Computed values

At the r2SCAN level, Sn substituting for P (site 4 of 7) in Ga3Al4P7 (space group R3m) (14.3% Sn) shows a lattice constant a of 3.888 Å, a lattice constant c of 68.81 Å, a mean distance from the doped site to its 4 nearest neighbours of 2.647 Å and a change in volume per atom of 4.941 %.
At the HSE06@PBE level, the (110) facet of thortveitite-type As2Mg2O7 (space group C2/m) (15.5 Å film) (remark: doubtful: the cells may differ in a second way, such as a distortion that only some of them made, so their differences needn't come from the stated change) shows an ionization energy of 9.02 eV.
At the LDA level, a two-dimensional crystal of MoS4V (space group Pmmn) (2 layers) shows a density of states within about 0.2 eV of the Fermi level of 0.536 states/eV per atom.
According to PBEsol+D3, the (001) facet of pyrite-type GeO2 (9.5 Å film) (remark: doubtful: it includes the strain energy of another functional's geometry) has a surface energy of 1.53 J/m2.
According to PBE, a Hf substitutional on Ti (Hf_Ti) (6-fold site) in BaO6SrTi2 (space group P4mm) (1 in 6) (remark: doubtful) has a substitution energy of -0.93 eV.
At the r2SCAN level, the (001) facet of orthorhombic BCr (11.6 Å film) (remark: doubtful: it includes the strain energy of another functional's geometry) shows a surface energy of 3.71 J/m2.
According to r2SCAN, the (001) facet of AgF4Li (space group P21/c) (4.0 Å film) has a surface energy of 0.28 J/m2.
According to PBEsol, Ti substituting for Al in AlInO3 (space group P63/mmc) (1 in 8) (remark: doubtful) has a net spin moment of the cell of 0.438 μB and a largest spin moment on one atom of 0.266 μB.
According to optB88-vdW, the (010) facet of O5Ta2 (space group Cmmm) (6.6 Å film) has a theoretical smallest direct gap of 2.846 eV. Measurements on bulk O5Ta2 (Amm2) find a band gap of 4.0 eV (powder, diffuse reflectance).
According to revPBE, the (10-10) facet of GeMo (space group P6/mmm) (6.2 Å film) has a work function of 4.05 eV.
According to optB88-vdW, the neutral Li interstitial (Li_i) in C4NbSi3 (space group P3m1) (32-atom cell, from the pure elements) (remark: doubtful: it includes the strain energy of another functional's geometry) has a defect formation energy of 0.93 eV.
At the PBEsol level, BaClP (space group Cc) (remark: doubtful) shows a mean electronic relative permittivity of 7.258 and a long-wavelength refractive index (mean over directions) of 2.694.
At the MEAM (force field) level, the (001) surface of bcc Fe (space group Im-3m) (5.7 Å film) shows a surface energy of 2.51 J/m2. In the lab, Fe (Im-3m) shows a mean surface energy of 2.1 J/m² (generally measured just below the melting point).
According to PBEsol, corundum-type In2O3 (space group R-3c) has a volume of 12.8 Å³/atom. Measurements on it find a volume of 12.61 Å³/atom (diffraction).
According to PET-OMAD-S (machine-learned potential), GeBi2Te4 (space group R-3m) (remark: doubtful: it includes the strain energy of another functional's geometry) has an energy of formation of -0.19 eV/atom. Measurements on GeBi2Te4 (R-3m) find a formation enthalpy of -114 kJ/mol, or -0.169 eV/atom.
According to PBEsol, antiperovskite AuORb3 has a highest zone-centre vibration of the computed cell of 178.0 cm⁻¹.